GGA-PBEsol gives NbRuCoAl (space group Pmmm, No. 47) a net magnetization of 0.17 μB per atom. evGW@r2SCAN gives cubic K2ReCl6 (under uniaxial strain of +3% in the [001] direction, other dimensions fixed) (remark: not the ground state) a calculated electronic band gap of 4.81 eV. SevenNet-l3i5 (machine-learned potential) gives ZrNi2Si (space group P63/mmc, No. 194) a G_Hill of 52.34 GPa, an E_VRH of 142.5 GPa, an elastic stiffness coefficient c11 of 260.9 GPa, an elastic stiffness coefficient c12 of 167.2 GPa, an elastic stiffness coefficient c13 of 119.9 GPa and an elastic stiffness coefficient c33 of 220.6 GPa. MACE-MPA-0 (machine-learned potential) gives MgYIr4 (space group F-43m, No. 216) a longitudinal sound speed in the polycrystalline material of 4.442 km s⁻¹, a transverse acoustic velocity vT in polycrystalline form of 2.078 km s⁻¹ and a Debye temperature from elastic constants of 269.3 K. GGA-PBEsol predicts that Sr2MnNbO6 (space group Fm-3m, No. 225) (relaxed from Fm-3m) (remark: doubtful) has a formation enthalpy of -2.78 eV/atom. SOGGA gives GeSn3S7Te (space group P3m1) (remark: doubtful: it includes the strain energy of another functional's geometry) a formation enthalpy of -0.32 eV/atom. r²SCAN predicts that TiFeSb (space group P63mc) (remark: doubtful) has a net magnetization of 0.41 μB per atom. GGA-PBEsol gives V2MoAl (space group P42/mmc) (-1% uniaxial strain along [110]) an electronic density of states near the Fermi level (within about 0.2 eV) of 1.359 states/eV per atom, a strain energy per atom of 0.295 meV per atom and a σ_uniaxial (tensile > 0) of -1.226 GPa. PBEsol+DMFT predicts that Ca2Co3Cd (space group R-3m) has a largest long-lived d-shell local moment in the paramagnetic state of 0.778 μ_B, a max. instantaneous d moment of 1.511 μ_B and a mass enhancement factor of 2.686. N12 gives AgNi2VS4 (space group P-42m) (remark: doubtful: it includes the strain energy of another functional's geometry) a formation enthalpy of -0.50 eV/atom. GGA-PBEsol predicts that Ru7Ir (space group I4/mmm, No. 139) (using the Fe7Ir cell parameters) has a ⟨dNN⟩ of 2.458 Å and a first-shell ⟨d⟩ at the Ru site of 2.579 Å. HSE06 predicts that ordered Mg0.5Cd0.5Te (space group Pmn21, No. 31) has a D_calc of 4.714 g/cm3 and a ⟨dNN⟩ of 2.806 Å. GGA-PBEsol predicts that BaScB2O6 (space group R-3, No. 148) (-1% [1-100] uniaxial strain) has a volume per atom of 12.9 Å^3/atom. M06-2X predicts that Ag2O3 (space group Fdd2, No. 43) has a calculated electronic band gap of 4.96 eV. PET-OMat-S (machine-learned potential) gives CoNiW2P4 (space group P-3m1, No. 164) (at 4.5 gigapascals) a volume per atom of 13.1 Å^3/atom. MACE-MPA-0 (machine-learned potential) gives Mn2C (space group I4/mcm) a volume per atom of 8.2 Å^3/atom. GFN1-xTB (tight binding) predicts that ZrNb3Se8 (space group R-3m, No. 166) ((0001) in-plane biaxial strain of +2.4%, no out-of-plane cell relaxation) (remark: doubtful: it relaxed to a cell whose proportions differ from the given one's by over 8%) has an electronic density of states near the Fermi level (within about 0.4 eV) of 1.165 states/eV per atom, a strain energy per atom of 6.537 meV per atom and a half-trace of the in-plane stress tensor (compression negative) of 1.789 GPa. r²SCAN predicts that Ru2NiRhAl2 (space group P4mm, No. 99) (at 5 gigapascals) has a calculated electronic band gap of 0.00 eV. rVV10 gives C4H10N4O2 (space group P-1, No. 2) (at 4 gigapascals) (remark: doubtful: the cell isn't fully relaxed) a volume per atom of 7.1 Å^3/atom. EAM (force field) predicts that Ti5Co4Ag (space group P4/mmm, No. 123) (remark: doubtful: it relaxed to a cell whose proportions differ from the given one's by over 8%) has an elastic stiffness coefficient c44 of 79.07 GPa, a Poisson's ratio νH in the Hill approximation of 0.360, a longitudinal sound speed in the polycrystalline material of 5.291 km s⁻¹, a transverse acoustic velocity vT in polycrystalline form of 2.473 km s⁻¹ and a Debye temperature from elastic constants of 336.8 K. HSEsol predicts that Mg2LaZnSb3 (space group P63/mmc) has a calculated lowest direct band-gap energy E_dir of 1.156 eV. HSE06 gives LaGeTaO6 (space group P42nm, No. 102) a calculated electronic band gap of 4.30 eV. HSE06 predicts that Y2Ru2O7 (space group Fd-3m, No. 227) ((001) in-plane biaxial strain of -3%, no out-of-plane cell relaxation) (remark: doubtful: the run may have ended in a false, metastable or unconverged electronic or spin state) has a highest spin moment of any atom of 0.070 μ_B. Measurements on unstrained Y2Ru2O7 (Fd-3m) find an ordered moment of 1.36 μB (for Ru, roughly, by neutron scattering). HSEsol gives KScSiSe2S2 (space group P21, No. 4) a calculated electronic band gap of 2.93 eV. PET-MAD-S 1.6 (machine-learned potential) predicts that ordered In0.5Al1.5AsBi (space group P3m1, No. 156) has an elastic stiffness coefficient c44 of 23.00 GPa, a Poisson's ratio νH in the Hill approximation of 0.287, a longitudinal sound speed in the polycrystalline material of 3.950 km s⁻¹, a transverse acoustic velocity vT in polycrystalline form of 2.159 km s⁻¹ and a Debye temperature from elastic constants of 234.3 K. GGA-PBEsol gives ordered Mg0.5Zn0.5O (space group Cm, No. 8) (-1.6% biaxial strain parallel to (001)) a conduction-band effective mass of 0.26 m_e. LDA predicts that a nanosheet of NbMoS4 (+4% equibiaxial in-plane strain) has an E_vac − EF of 6.39 eV. MACE-MPA-0 (machine-learned potential) predicts that ordered ZnPbS0.5SeTe0.5 (space group Amm2, No. 38) (remark: without LO-TO splitting) has an ω_max(Γ) of 216 1/cm. r²SCAN predicts that Ge7C (space group P-43m) (+1.6% biaxial strain in the (111) plane) has a volume per atom of 20.3 Å^3/atom. SOGGA gives La2IrO5 (space group I4/m, No. 87) (at 7.5 gigapascals) an electronic density of states near the Fermi level (within about 0.4 eV) of 0.555 states/eV per atom. HSE06 predicts that InGaS3 (space group P61, No. 169) ((0001) in-plane biaxial strain of +2%, no out-of-plane cell relaxation) has a calculated lowest direct band-gap energy E_dir of 3.221 eV, a strain energy per atom of 3.192 meV per atom and a half-trace of the in-plane stress tensor (compression negative) of 1.136 GPa. Experiment gives unstrained InGaS3 (P61) a band gap of 2.73 eV (imaging spectroscopic ellipsometry). GGA-PBEsol gives Fe5CoPd4 (space group Cmmm, No. 65) a D_calc of 9.942 g/cm3, a ⟨dNN⟩ of 2.568 Å, a unit-cell parameter a of 3.761 Å, a b-axis length of 18.57 Å, a c of 3.653 Å and an avg. NN distance at the Pd site (12 neighbors) of 2.635 Å.